According to GGA-PBEsol, ordered BiSbSe₀.₅Te₂.₅ [Cm] (remark: without LO-TO splitting) has a highest zone-center phonon of 161 cm⁻¹. At the rev-vdW-DF2 level, a neutral Si vacancy (next to 6 Ni, 1 Pd and 2 Ru) in Ru4PdNi3Si4 [Pm] (24-atom cell) shows a density of states within about 0.4 eV of the Fermi level of 0.873 states/eV per atom. According to GGA-PBE, a freestanding sheet of hafnium nitride iodide [R3̄m] (3 layers) has an electron affinity of 3.90 eV. At the TPSS level, orthorhombic LaScO3 [Pnma] (remark: doubtful: it includes the strain energy of another functional's geometry) shows a formation energy of -3.60 eV per atom. At the HSE06@PBE level, a C substitutional on N (CN) (site 1 of 8) in ordered Ge₁.₅Si₁.₅N₄ [Cc] (1 in 16) shows a calculated gap between filled and empty levels of 2.286 eV, a net spin moment of the cell of 1 μB and a largest spin moment on one atom of 0.251 μB. At the GGA-PBEsol level, the (112̄0) face of ordered Ga₀.₅Al₀.₅Sb [R3m] (13.0 Å film) shows a surface energy of 0.60 J/m². At the GGA-PBE level, tetragonal PbVO₃ shows a largest spin moment on one atom of 1.020 μB. According to GGA-PBEsol, the (112̄0) face of NaGdSSe [R3m] (4.1 Å film) has an ionization energy of 5.33 eV. According to PBE+D3(BJ), a freestanding sheet of LuNbSe₆ [Pm] (1 layer) (remark: doubtful) has a cleavage energy of 0.48 J/m². According to r2SCAN meta-GGA, BaMg2Tl [Fm-3m] (remark: doubtful) has a density of states within about 0.2 eV of the Fermi level of 0.333 states/eV per atom. According to GGA-PBEsol, the (112̄0) face of HfNbCN [R3m] (7.9 Å film) has a density of states within about 0.2 eV of the Fermi level of 0.419 states/eV per atom. Experimentally, AlN (P63mc) has an ionisation energy of 9.5 eV (air-exposed epitaxial film, unchanged after sputter and anneal, synchrotron ARUPS). According to GGA-PBE, the (101̄0) face of 2H-aluminum nitride (10.8 Å film) has an ionization energy of 5.65 eV. At the r2SCAN meta-GGA level, the (001) face of Hf₃CN₂ [Immm] (9.6 Å film) shows a work function of 2.78 eV. At the r2SCAN meta-GGA level, Sc₃B₅N₈ [Cm] shows a density of 3.296 g/cm³, a mean distance to the nearest neighbour of 1.582 Å, a lattice constant a of 10.06 Å, a lattice constant b of 5.352 Å, a lattice constant c of 5.674 Å and a β of the conventional cell of 97.15 °. At the GGA-PBEsol level, the (112̄0) face of ordered In₀.₅Al₀.₅P₀.₅Sb₀.₅ [R3m] (4.2 Å film) shows a surface energy of 0.39 J/m². At the GGA-PBEsol level, NbW3S4Se4 [P3m1] shows a density of states within about 0.4 eV of the Fermi level of 0.212 states/eV per atom. According to PET-OMAD-S (machine-learned potential), the (112̄0) face of PTaC₂ [R3m] (15.2 Å film) (remark: doubtful: the cells may differ in a second way, such as a distortion that only some of them made, so their differences needn't come from the stated change) has a surface energy of 1.61 J/m². At the DFT-LDA level, a neutral Se vacancy (site 3 of 3) in Ga4TeSe3 [P3m1] (32-atom cell, from the pure elements) (remark: doubtful: it includes the strain energy of another functional's geometry) shows a formation energy of 3.18 eV. According to GGA-PBEsol, ordered Ga₀.₈Al₀.₂P₀.₈As₀.₂ [Imm2] (remark: without LO-TO splitting) has a highest zone-center phonon of 433 cm⁻¹. At the WC level, an As substitutional on Si (AsSi) (next to 2 Nb, 6 Si and 4 Ta) in ordered Nb₀.₅Ta₀.₅Si [Pmm2] (25% As) shows a density of states within about 0.4 eV of the Fermi level of 0.494 states/eV per atom. Experiment gives bulk Si (Fd-3m) a smallest direct gap of 3.4 eV (298 K, at Γ). At the r2SCAN meta-GGA level, the (111) face of diamond cubic silicon (9.4 Å film, hydrogen-capped) shows a calculated smallest direct gap of 2.165 eV. At the GGA-PBEsol level, the (101̄0) face of hexagonal gallium nitride (5.5 Å film) shows a mean distance to the nearest neighbour of 1.843 Å, a distance between the film's outermost nuclei of 3.633 Å and a shortest distance between two atoms of 1.818 Å. Experiment gives SnSeS (alloy, P-3m1) a band gap of 1.59 eV (nanostructure, diffuse reflectance). At the GGA-PBEsol level, SnSeS [Imma] shows a calculated band gap of 0.27 eV. According to PBE+D3(BJ), a neutral N vacancy (VN) (next to 1 Ga and 3 In) in ordered In₀.₅Ga₀.₅N [P3m1] (36-atom cell, from the pure elements) (remark: doubtful: it includes the strain energy of another functional's geometry) has a formation energy of 1.32 eV. At the PET-OMat-S (machine-learned potential) level, a neutral Li interstitial in In2Ga3N5 [R3m] (30-atom cell, from the pure elements) shows a formation energy of 0.08 eV. At the BLYP level, a N substitutional on O (NO) in rutile germanium dioxide [P4₂/mnm] (1 in 16) shows a net spin moment of the cell of 1 μB and a largest spin moment on one atom of 0.577 μB. At the GGA-PBE level, neutral C in an interstitial position (Cᵢ) in ordered Ba₀.₇₅Ca₀.₂₅ [P6₃/mmc] (24-atom cell, Ca-rich) shows a formation energy of 1.24 eV. At the WC level, ordered FeS₀.₅Te₀.₅ [P2₁/m] (remark: doubtful) shows a magnetic moment of 0.23 μB per atom. According to rev-vdW-DF2, ZrSn₂S₆ [C2/m] has a volume of 23.0 Å³ per atom. At the r2SCAN meta-GGA level, RuNiAl₃ [I4mm] shows a density of states within about 0.2 eV of the Fermi level of 0.296 states/eV per atom. At the mBJ level, ScInGa₂Al₄O₁₂ [Pm] (remark: doubtful) shows a hole mass (harmonic mean over directions) of 4.044 m_e. At the GGA-PBE level, the (101̄1) face of AgIn₂ [P3̄m1] (10.7 Å film) shows a density of states within about 0.2 eV of the Fermi level of 0.417 states/eV per atom.